Computed values

Au3AsSe4 in I-42m by DFT (PBEsol) -> θD from the mean sound velocity 138.6 K
B2 N1 P1 in P-4m2 by HSE06 hybrid DFT -> θD from the mean sound velocity 1352 K
O4 W1 Y1 in Cmmm by HSE06 hybrid DFT -> θD from the mean sound velocity 475.1 K
Be1 P1 Rb1 in P-6m2 by DFT (PBEsol) -> θD from the mean sound velocity 384.8 K
Ag1 La1 Te2 in R-3m by DFT (PBEsol) -> θD from the mean sound velocity 146.5 K
RuRhGaGe in F-43m by DFT (PBEsol) -> θD from the mean sound velocity 361.4 K
In2Al3P5 in Imm2 by PET-MAD-S 1.6 (machine-learned potential) -> θD from the mean sound velocity 395.8 K
Au1 Hf1 Pt2 in I4/mmm by DFT (PBEsol) -> θD from the mean sound velocity 290.8 K
D022 TiAl3 by r2SCAN meta-GGA -> θD from the mean sound velocity 698.1 K; vs measured: Debye temperature = 681 K (single crystal, 295 K, from elastic constants, ultrasonic velocities)
Ca2 Pb1 Se3 in P-3m1 by DFT (PBEsol) -> θD from the mean sound velocity 266.2 K
LiCd2AlSe4 in I-42m by DFT (PBEsol) -> θD from the mean sound velocity 210.7 K
Nb1 Pd2 Pt1 in P4/mmm by DFT (PBEsol) -> θD from the mean sound velocity 322.8 K
Al7 Ir1 in Cmmm by r2SCAN meta-GGA -> θD from the mean sound velocity 426.5 K
K2TiF4Cl2 in C2/m by DFT (PBEsol) -> θD from the mean sound velocity 238.8 K
CrCo2 in Immm by r2SCAN meta-GGA (remark: doubtful) -> θD from the mean sound velocity 478.0 K
CsSiTe3 in P-1 by HISS+SOC -> θD from the mean sound velocity 113.8 K
Hf1 O3 Zn1 in R3c by DFT (PBEsol) -> θD from the mean sound velocity 445.0 K
Al1 In1 N3 Sc1 in P-3m1 by DFT (PBEsol) -> θD from the mean sound velocity 718.4 K
KAuO in I4/mmm by HISS -> θD from the mean sound velocity 186.1 K
Br2 Cl4 Tl2 Zr1 in C2/m by DFT (PBEsol) -> θD from the mean sound velocity 82.51 K
w-BN by r2SCAN meta-GGA -> θD from the mean sound velocity 1940 K; vs measured: Debye temperature = 1460 K (w-BN (wurtzite))
Br4 Cs1 F4 Fr3 in Amm2 by DFT (PBEsol) -> θD from the mean sound velocity 125.9 K
Pb1 Ta5 in Cmmm by DFT (PBEsol) -> θD from the mean sound velocity 250.1 K
Al2 Hf1 in Cmmm by DFT (PBEsol) -> θD from the mean sound velocity 424.3 K